La3Ta2N6 (I4/mmm): theory against experiment

Volume. Calculations give 15.17 Å³/atom with PET-MAD-S 1.6 (machine-learned potential), 14.85 Å³/atom with PBEsol, 15.32 Å³/atom with PBE, 15.08 Å³/atom with optB86b-vdW and 15.19 Å³/atom with r2SCAN. Experiment gives 15.38 Å³/atom (293 K, diffraction).

Lattice constant a. Calculations give 4.07 Å with r2SCAN. In the lab it is 4.067 Å (293 K, diffraction).

Lattice constant c. Calculations give 20.18 Å with r2SCAN. Measurements give 20.451 Å (293 K, diffraction).